Computed values

Crystal & Space group & Case & Theory & Atomic volume [Å³ per atom] & lab value \\
\hline
Fe2B & I4/mcm & at 1.5 GPa & PET-OMat-S (machine-learned potential) & 9.0 & Fe2B (I4/mcm) at ambient pressure: volume 9.24 Å³/atom (diffraction) \\
C4H7I2NTe2 & Cc & - & SevenNet-l3i5 (machine-learned potential) & 19.8 & - \\
PbSnCu8Pt6 & P-1 & - & DFT-PBEsol & 14.1 & - \\
PbCa3Se4 & Imma & - & DFT-PBEsol & 26.3 & - \\
Al4Cu3La2Mg & P-4m2 & - & DFT-r2SCAN & 19.9 & - \\
ZrSi3CGe3 & P3m1 & - & SCAN+rVV10 & 19.6 & - \\
Cu2SiSe3 & Cc & -0.8% biaxial strain parallel to (010) & DFT-PBEsol & 20.2 & - \\
Zn4Mg2Se5Te & Cm & -1% biaxial strain parallel to (100) & PET-OMAD-S (machine-learned potential) & 24.2 & - \\
MgSc2SiO6 & R-3 & - & SevenNet-0 (machine-learned potential) & 10.2 & - \\
tetragonal palladium sulfide & - & -1.2% [100] uniaxial strain & DFT-HSE06 & 17.1 & unstrained PdS (P42/m): volume 17.08 Å³/atom (diffraction) \\
Au3Ni5Co2Fe2 & Cm & - & DFT-r2SCAN & 12.7 & - \\
strontium peroxide (SrO2) & C2/c & - & DFT-HSE06 & 15.2 & SrO2 (I4/mmm): volume 13.76 Å³/atom (diffraction) \\
Cu2Fe4Ti5Sc & I4/mmm & - & DFT-PBEsol & 13.3 & - \\
Cd3S2Se & R3m & - & DFT-PBEsol & 25.8 & - \\
Hg8SSe7 & P3m1 & - & DFT-r2SCAN & 29.3 & - \\
CdO & Fm-3m & -2% biaxial strain in the (001) plane & DFT-HSE06 & 12.8 & unstrained CdO (Fm-3m): volume 12.94 Å³/atom (diffraction) \\
Ti4SrBa3O10 & I4/mmm & - & HISS & 13.9 & - \\
alpha-NiS & P63/mmc & -0.75% biaxial strain in the (0001) plane & PET-OMAD-S (machine-learned potential) & 12.7 & unstrained NiS (P63/mmc): volume 13.71 Å³/atom (300 K, diffraction) \\
SiN2 & Pa-3 & - & PET-OMat-S (machine-learned potential) & 7.5 & - \\
Ru8W & I4/mmm & - & GFN1-xTB (tight binding) & 14.4 & - \\
C4H16Cl6N2Pt & Immm & under 4 GPa & HSE06+D3 & 10.7 & - \\
Al2PtIrMg4 & P-6m2 & under 4 GPa & PET-OMAD-S (machine-learned potential) & 16.7 & - \\
Sn3Ni7 & C2/m & - & DFT-r2SCAN & 13.2 & - \\
Hf2OCl5 & I4/mmm & +2% biaxial strain parallel to (001) & PET-OMat-S (machine-learned potential) & 28.7 & - \\
In6AsP5 & P31m & - & DFT-PBEsol & 25.8 & - \\
SnCu2Te3 & Imm2 & +1% biaxial strain parallel to (010) & DFT-r2SCAN & 29.1 & - \\
AuLuOS & Cmme & - & DFT-PBEsol & 16.6 & - \\
BaCaMg2Bi4 & Imma & - & PET-OMAD-S (machine-learned potential) & 31.3 & - \\
Zn4SSePo2 & I-42m & +1% uniaxial strain along [110] & PET-MAD-S 1.6 (machine-learned potential) & 26.1 & - \\
selenium (Se) & R-3m & - & PET-MAD-S 1.6+D3(BJ) (machine-learned potential) & 26.3 & Se (P21/c): volume 30.13 Å³/atom (diffraction) \\
Ge3Si2C & P3m1 & +3% uniaxial strain along [0001] & PET-OMAD-S (machine-learned potential) & 18.3 & - \\
LaH2Br & R-3m & - & PET-OMat-S+D3(BJ) (machine-learned potential) & 18.1 & - \\